With DFT-r2SCAN, we obtain for CoPt12Zn3 (P4/mmm) a volume of 14.7 Å³/atom.
Calculations on Li3B7O12 (P-1) with DFT-r2SCAN yield a volume of 9.4 Å³/atom. When it is measured, the volume is 9.35 Å³/atom (diffraction).
With DFT-r2SCAN, we obtain for La3Rh2IrSn3 (P-62m) a volume of 23.1 Å³/atom.
Calculations on AgSnAsSe3 (P21/m) with r2SCAN+rVV10 yield a volume of 24.1 Å³/atom.
Calculations on Mg7In5 (C2/m) with DFT-r2SCAN yield a volume of 23.1 Å³/atom.
With DFT-r2SCAN, we obtain for Co2NiGa3 (P-3m1) a volume of 11.9 Å³/atom.
With DFT-r2SCAN, we obtain for Rb2MgFeH6 (P-3m1) a volume of 14.9 Å³/atom.
With DFT-r2SCAN, we obtain for Ti2Rh3Ge (Cmmm) a volume of 14.4 Å³/atom.